Calculated properties

Co2MnS4 [Fd-3m]; GGA-PBE; maximum local moment m_max: 3.43 μ_B; saturation magnetization: 0.00 T; energy advantage of parallel spin alignment over the best alternative arrangement: -180.4 meV per magnetic atom
manganese fluoride (MnF3) [C2/c]; HSE06 hybrid DFT; maximum local moment m_max: 3.27 μ_B; saturation magnetization: 0.85 T; vs lab value: ordered moment 4 μB (monoclinic, for Mn, neutron diffraction)
iron rhenium oxide (FeRe2O8) [C2/m]; r2SCAN+U+rVV10 (remark: the magnetic order is undecided); maximum local moment m_max: 3.47 μ_B; saturation magnetization: 0.29 T; energy advantage of parallel spin alignment over the best alternative arrangement: 0.0 meV per magnetic atom
CsCrBr2Cl [Pbcn]; r2SCAN+rVV10; maximum local moment m_max: 3.41 μ_B; saturation magnetization: 0.00 T; energy advantage of parallel spin alignment over the best alternative arrangement: -40 meV per magnetic atom
ruthenium vanadium chloride (RuVCl6) [C2]; r2SCAN+U+rVV10 (remark: the magnetic order is undecided); maximum local moment m_max: 1.74 μ_B; saturation magnetization: 0.00 T; energy advantage of parallel spin alignment over the best alternative arrangement: -0.8 meV per magnetic atom
intermetallic MnAu2Zn [Fm-3m]; r2SCAN meta-GGA; maximum local moment m_max: 4.17 μ_B; saturation magnetization: 0.78 T; magnitude of the spin polarization at the Fermi level: 23 %; energy advantage of parallel spin alignment over the best alternative arrangement: 29 meV per magnetic atom; vs lab value: MnAu2Zn (B2, Pm-3m): saturation moment per atom 1.15 μB
Sc3MnCo2C3 [Cccm]; r2SCAN meta-GGA; maximum local moment m_max: 2.56 μ_B; saturation magnetization: 0.00 T; magnitude of the spin polarization at the Fermi level: 0.0 %; energy advantage of parallel spin alignment over the best alternative arrangement: -65 meV per magnetic atom
CeCo2Al6 [P4/mmm]; r2SCAN meta-GGA; maximum local moment m_max: 0.96 μ_B; saturation magnetization: 0.03 T; magnitude of the spin polarization at the Fermi level: 12 %
iron gallium oxide (FeGa2O4) [I41/amd]; r2SCAN+U+rVV10; maximum local moment m_max: 3.33 μ_B; saturation magnetization: 0.00 T; energy advantage of parallel spin alignment over the best alternative arrangement: -14 meV per magnetic atom
PdCrF6 [P-1]; r2SCAN+U; maximum local moment m_max: 2.29 μ_B; saturation magnetization: 0.00 T; energy advantage of parallel spin alignment over the best alternative arrangement: -31 meV per magnetic atom
Cu2PdCl6 [C2/m]; r2SCAN+rVV10; maximum local moment m_max: 0.57 μ_B; saturation magnetization: 0.00 T; energy advantage of parallel spin alignment over the best alternative arrangement: -3 meV per magnetic atom
cesium sodium chromium phosphide (Cs2NaCrP2) [Ibam]; r2SCAN+rVV10 (remark: the magnetic order is undecided); maximum local moment m_max: 2.93 μ_B; saturation magnetization: 0.21 T; magnitude of the spin polarization at the Fermi level: 100 %; energy advantage of parallel spin alignment over the best alternative arrangement: 1.3 meV per magnetic atom
cesium copper iron oxide (Cs4Cu2Fe4O9) [C2]; r2SCAN meta-GGA; maximum local moment m_max: 3.48 μ_B; saturation magnetization: 0.00 T; energy advantage of parallel spin alignment over the best alternative arrangement: -442 meV per magnetic atom
intermetallic Li5Sn [F-43m]; r2SCAN meta-GGA; maximum local moment m_max: 0.13 μ_B; saturation magnetization: 0.11 T; magnitude of the spin polarization at the Fermi level: 100 %; energy advantage of parallel spin alignment over the best alternative arrangement: 75 meV per magnetic atom
TiPO4 [I41/amd]; r2SCAN meta-GGA; maximum local moment m_max: 0.78 μ_B; saturation magnetization: 0.19 T; energy advantage of parallel spin alignment over the best alternative arrangement: 0.0 meV per magnetic atom
potassium chromium sulfide (KCr3S5) [P21/m]; GGA-PBE; maximum local moment m_max: 2.55 μ_B; saturation magnetization: 0.00 T; energy advantage of parallel spin alignment over the best alternative arrangement: -46 meV per magnetic atom
Fe2Li5Si2O9 [C2/m]; r2SCAN+U; maximum local moment m_max: 3.70 μ_B; saturation magnetization: 0.00 T; energy advantage of parallel spin alignment over the best alternative arrangement: -0.8 meV per magnetic atom
manganese iron antimonide (Mn4FeSb5) [C2/c]; r2SCAN meta-GGA; maximum local moment m_max: 3.82 μ_B; saturation magnetization: 0.96 T; magnitude of the spin polarization at the Fermi level: 6 %; energy advantage of parallel spin alignment over the best alternative arrangement: 67 meV per magnetic atom
α-NaMnO2 [C2/m]; r2SCANh; maximum local moment m_max: 3.28 μ_B; saturation magnetization: 0.00 T; energy advantage of parallel spin alignment over the best alternative arrangement: -56 meV per magnetic atom; vs lab value: ordered moment 2.92 μB (for Mn, neutron powder diffraction)
lithium chromium selenide (LiCrSe2) [R-3m]; GGA-PBE; maximum local moment m_max: 2.80 μ_B; saturation magnetization: 0.00 T; energy advantage of parallel spin alignment over the best alternative arrangement: -5 meV per magnetic atom
lithium platinum fluoride (LiPtF6) [R-3]; r2SCAN meta-GGA; maximum local moment m_max: 0.37 μ_B; saturation magnetization: 0.12 T; magnitude of the spin polarization at the Fermi level: 100 %; energy advantage of parallel spin alignment over the best alternative arrangement: 5 meV per magnetic atom
Lu4Ta3Os9 [Pm-3m]; r2SCAN meta-GGA; maximum local moment m_max: 0.58 μ_B; saturation magnetization: 0.04 T; magnitude of the spin polarization at the Fermi level: 55 %; energy advantage of parallel spin alignment over the best alternative arrangement: 20 meV per magnetic atom
sodium manganese oxide (Na2Mn3O7) [P-1]; r2SCAN+U (remark: the magnetic order is undecided); maximum local moment m_max: 2.60 μ_B; saturation magnetization: 0.76 T; energy advantage of parallel spin alignment over the best alternative arrangement: 0.0 meV per magnetic atom
intermetallic Zr6FeAl2 [P-62m]; r2SCAN meta-GGA; maximum local moment m_max: 1.42 μ_B; saturation magnetization: 0.00 T; magnitude of the spin polarization at the Fermi level: 0.0 %; energy advantage of parallel spin alignment over the best alternative arrangement: -14 meV per magnetic atom